At the HSEsol level, Ca7Bi3O2 (space group #139) (under biaxial strain of +0.8% in the (001) plane) shows a DOS within ~0.4 eV of EF of 0.328 states/eV per atom, an energy relative to the unstrained structure of 0.797 meV atom⁻¹ and an average in-plane stress (tensile positive) of 0.609 GPa.

According to DFT (r2SCAN), CoNi7B4 (space group #38) (uniaxial strain ∥ [001]: +2%, transverse dimensions constant) has a DOS within ~0.4 eV of EF of 0.643 states/eV per atom, a spin polarization ratio near the Fermi energy of -10.16 % and a largest atomic spin magnetic moment of 1.220 Bohr magnetons.

According to DFT-PBEsol, PdGa5 (space group #140) (sheared by +4.5% between the [110] and [001] axes) has a DOS within ~0.4 eV of EF of 0.267 states/eV per atom, an energy relative to the unstrained structure of 3.478 meV atom⁻¹ and a τ of 1.478 GPa.

At the DFT-PBEsol level, Au2CuAlTe4 (space group #42) shows a DOS within ~0.4 eV of EF of 0.489 states/eV per atom.

According to DFT (r2SCAN), TaVTi2Se8 (space group #2) has a DOS within ~0.4 eV of EF of 0.399 states/eV per atom, a spin polarization ratio near the Fermi energy of 52.62 % and a largest atomic spin magnetic moment of 1.725 Bohr magnetons.

At the BEEF-vdW level, ZrMo3Se2Te6 (space group #156) shows a DOS within ~0.4 eV of EF of 0.324 states/eV per atom.

At the hybrid DFT (HSE06) level, Zr2VCo2Cu (space group #11) shows a DOS within ~0.4 eV of EF of 0.659 states/eV per atom.

According to DFT (r2SCAN), IrAlO4 (space group I41md) (at 7.5 GPa) has a DOS within ~0.4 eV of EF of 0.289 states/eV per atom.

According to PBEsol+SOC, Ta3Nb2CrC6 (space group #156) has a DOS within ~0.4 eV of EF of 0.401 states/eV per atom, a largest atomic spin magnetic moment of 1.721 Bohr magnetons and a largest single-atom μ_orb (magnitude) of 0.003 Bohr magnetons.

According to DFT-PBEsol, Hf2S2SeTe (space group #11) (using the Pt2S2SeTe cell parameters) has a DOS within ~0.4 eV of EF of 0.393 states/eV per atom.

According to DFT (r2SCAN), ScTi3Co8 (space group R3m) (remark: doubtful: a missing or small moment may come from starting with too little spin, or none) has a DOS within ~0.4 eV of EF of 1.275 states/eV per atom.

According to DFT (r2SCAN), TaVAl6 (space group Cmmm) (+2% biaxial strain in the (010) plane) has a DOS within ~0.4 eV of EF of 0.207 states/eV per atom and an average in-plane stress (tensile positive) of 6.435 GPa.

At the DFT-PBEsol level, W3MoSi8 (space group #65) (under biaxial strain of +2.4% in the (010) plane) shows a DOS within ~0.4 eV of EF of 0.134 states/eV per atom, an energy relative to the unstrained structure of 23.64 meV atom⁻¹ and an average in-plane stress (tensile positive) of 11.41 GPa.

According to DFT (LDA), Cd5S2Se2Te (space group P-1) has a DOS within ~0.4 eV of EF of 0.206 states/eV per atom.

At the hybrid DFT (HSE06) level, Ta2TiSi3C6 (space group #156) (remark: doubtful: the average over energy may be far from the value at the Fermi level itself, and can even change the other way) shows a DOS within ~0.4 eV of EF of 0.254 states/eV per atom.

At the OFR2 level, Ti3MoAl2 (space group #65) (under biaxial strain of +3% in the (100) plane) shows a DOS within ~0.4 eV of EF of 0.636 states/eV per atom.

At the hybrid DFT (HSE06) level, Co2Pd3Pt3 (space group Fmmm) (remark: not the ground state) shows a DOS within ~0.4 eV of EF of 0.567 states/eV per atom, a spin polarization ratio near the Fermi energy of -15.05 % and a largest atomic spin magnetic moment of 2.670 Bohr magnetons.

At the DFT (r2SCAN) level, uranium diarsenide (space group #62) ((100) biaxial strain, ε∥ = +3.6%, ε⊥ = 0) shows a DOS within ~0.4 eV of EF of 0.688 states/eV per atom, a spin polarization ratio near the Fermi energy of 83.56 % and a largest atomic spin magnetic moment of 2.053 Bohr magnetons. As measured, unstrained UAs2 (P4/nmm) has an ordered moment of 1.61 μB (for U).

According to DFT-PBEsol, MgTaRuCu (space group P4/nmm) has a DOS within ~0.4 eV of EF of 0.577 states/eV per atom and an energy relative to the F-43m ordering of -104.3 meV atom⁻¹.

At the DFT (r2SCAN) level, MnFe4Pt3 (space group Pm) shows a DOS within ~0.4 eV of EF of 0.671 states/eV per atom and a largest atomic spin magnetic moment of 3.844 Bohr magnetons.

At the DFT (r2SCAN) level, Ti2MnFe (space group #225) (remark: doubtful) shows a DOS within ~0.4 eV of EF of 0.720 states/eV per atom, a spin polarization ratio near the Fermi energy of -63.50 %, a largest atomic spin magnetic moment of 1.158 Bohr magnetons and an orbital moment m_orb of the most strongly magnetic element of 0.023 Bohr magnetons.

At the vdW-DF3-opt2 level, Sc4TeS2 (space group #63) (under biaxial strain of +1.5% in the (010) plane) shows a DOS within ~0.4 eV of EF of 0.647 states/eV per atom.

According to HLE17, CsCoBr3 (space group Pm-3m) (remark: not the ground state) has a DOS within ~0.4 eV of EF of 1.142 states/eV per atom, a spin polarization ratio near the Fermi energy of -56.69 % and a largest atomic spin magnetic moment of 2.362 Bohr magnetons.

At the DFT (r2SCAN) level, Cd4Sn2S3Se3 (space group #8) shows a DOS within ~0.4 eV of EF of 0.112 states/eV per atom, a modulus of rigidity (Hill average) of 28.45 GPa, a Hill-averaged Young's modulus of 74.25 GPa, a Poisson's ratio (Voigt–Reuss–Hill average) of 0.305, a longitudinal acoustic velocity (polycrystalline average) of 4.065 km/s and a transverse wave speed cT in a polycrystalline solid of 2.153 km/s.